## MgGa₂Te₄ (space group #97), at 6 GPa
r2SCAN meta-GGA results
DOS within ~0.2 eV of EF: 0.064 states/eV per atom

## Sn₄P₅ (space group #12)
MS-B86bl results
DOS within ~0.2 eV of EF: 0.392 states/eV per atom

## Zn4SSe3 (space group Pmn21)
DD-RSH-CAM results
theoretical energy gap: 3.12 eV

## ordered Ge₀.₅Sn₀.₅S₀.₂₅Te₀.₇₅ (space group #99)
v2-sregTM results
remark: doubtful
optical constant k at λ = 589 nm: 4.505

## VPtGe (space group P21/m)
SevenNet-l3i5 (machine-learned potential) results
remark: doubtful: it relaxed to a cell whose proportions differ from the given one's by over 8%
lowest optical-branch frequency at the BZ center (negative for an imaginary mode): 66.60 cm-1

## Pb₄SnSe₂Te₃ (space group #160)
DFT (PBEsol) results
remark: doubtful: the gap is so narrow that the bands may be inverted
electron effective mass m*: 0.11 mₑ

## TiSn₃O₈ (space group #71), biaxially strained by -1% in the (001) plane
DFT (PBEsol) results
mh* (harmonic average over directions): 1.512 mₑ
elastic strain energy: 4.315 meV per atom
mean in-plane stress σ∥ (positive = tensile): -5.581 GPa

## Pd₂AgSn (space group #123), using the Pd₂CuSn cell parameters
DFT (PBEsol) results
mean NN distance: 2.754 Å
mean distance between the silver site and the 12 closest atoms: 2.773 Å

## AsCl₃ (space group #148), at 4 GPa
r2SCAN+D3(BJ) results
theoretical energy gap: 3.56 eV

## Pd₄CuAgSn₂ (space group #129)
TASK results
remark: doubtful
reflectivity at 589 nm: 63.81 %
optical constant k at λ = 589 nm: 2.708

## Li₂SnBr₆ (space group #162)
MACE-MPA-0+D3(BJ) (machine-learned potential) results
V/N: 26.8 Å³ per atom

## Lu₆As₂Sb₃Bi (space group #12)
r2SCAN meta-GGA results
ΔHf: -1.30 eV per atom

## L12 Fe₃Ga
MVS results
DOS within ~0.2 eV of EF: 0.550 states/eV per atom
average Fermi velocity: 3.264 10⁵ m/s
spin polarization P close to the Fermi level: -39.67 %
maximum spin magnetic moment on a single atom: 2.646 μ_B
measured: Fe3Ga (Fm-3m): ordered moment = 2.5 μB (for Fe)

## In2SnF6 (space group Fm-3m)
r2SCAN meta-GGA results
V/N: 17.9 Å³ per atom

## ordered AlP₀.₂Sb₀.₈ (space group #82), at 4.5 GPa
r2SCAN meta-GGA results
mh* (harmonic average over directions): 0.280 mₑ

## BaGe₄O₉ (space group #150)
MACE-MPA-0 (machine-learned potential) results
V/N: 13.8 Å³ per atom
measured: BaGe4O9 (P3): volume = 13.17 Å³/atom (diffraction)